Formula	Symmetry	System	Functional	Remark	Result	measured
Hf₂Zn₃Ga	Fmmm	-	DFT (LDA)	-	DOS within ~0.4 eV of EF 0.456 states/eV per atom	-
TlHfS₂F	P2₁/m	-	DFT-HSE06	-	average volume per atom 24.4 Å^3/atom	-
Y3RhNi	P21/m	(110) surface, 13.7 Å film	DFT-r2SCAN	-	work function Φ 2.85 eV	-
MnSeTe	P3m1	-	DFT (LDA)	-	DOS within ~0.2 eV of EF 0.753 states/eV per atom; mean Fermi speed 2.998 10⁵ m/s; electron spin polarization in an energy window around EF -41.37 %; maximum site-projected spin moment 2.382 μB; magnetocrystalline anisotropy per atom (positive favours an easy axis over an easy plane) 0.137 meV per atom; uniaxial magnetocrystalline anisotropy constant Ku (positive for easy axis) 1.079 MJ/m³	-
Ti₃SiO₈	Immm	-	MACE-MPA-0 (machine-learned potential)	-	K0 220 GPa	-
InAl₂PSb₂	P3m1	(11-20) surface, thickness t = 8.5 Å	DFT-PBEsol	-	E_vac − E_CBM 4.15 eV	-
ScAu4	C2/m	neutral Sc vacancy, 30-atom cell, Sc-rich	DFT-HSE06	doubtful: it includes the strain energy of another functional's geometry	formation energy E_f 3.82 eV	-
chalcopyrite CuGaTe₂	-	-	sX-LDA	-	theoretical widest band gap in the vicinity of the Fermi level 1.429 eV; theoretical highest occupied to lowest unoccupied eigenvalue gap 1.429 eV	band gap = 1.24 eV (at about 300 K)
Al₇As₃Sb₄	R3m	neutral Sb monovacancy (site 3 of 4), vs. pure elements, 42 atoms/cell	DFT-HSE06	doubtful: it includes the strain energy of another functional's geometry	formation energy E_f 3.66 eV	-
FeGa	R-3m	Ru-on-Fe substitution (site 1 of 3), 1/13 substitution	PBEsol+DMFT	-	long-time d-shell moment in the paramagnet (maximum over sites) 1.849 μB; maximum instantaneous local moment of a d shell 2.345 μB	-
Ac₂S₂Te	P-3m1	(10-11) surface, thickness t = 11.1 Å	rev-vdW-DF2	-	E_vac − E_CBM 2.28 eV	-
Mg₃RuPd₂Sn₃	P-62m	-	HISS	doubtful	DOS within ~0.2 eV of EF 0.358 states/eV per atom	-
Au₈CuSn₂	Immm	neutral Cu-on-Au antisite defect (12-fold site), 33-atom simulation cell	DFT-r2SCAN	-	DOS within ~0.4 eV of EF 0.289 states/eV per atom	-
Sn2Ge2Se3Te	Pm	Bi substituting for Te (3-fold site), 1 in 4	DFT (LDA)	doubtful: it includes the strain energy of another functional's geometry	ΔE_sub 1.08 eV	-
LaYRu₄	F-43m	neutral Ru-on-Y antisite defect, vs. pure elements, 24 atoms/cell	PET-OMAD-S (machine-learned potential)	-	formation energy E_f 3.57 eV	-
Nb2W2S3Se5	Pm	neutral W vacancy (next to 2 S and 4 Se), 24-atom cell	r2SCAN+D3(BJ)	-	average outward displacement of the defect's nearest neighbors 0.097 Å; maximum displacement of a host atom from its unrelaxed position 0.520 Å	-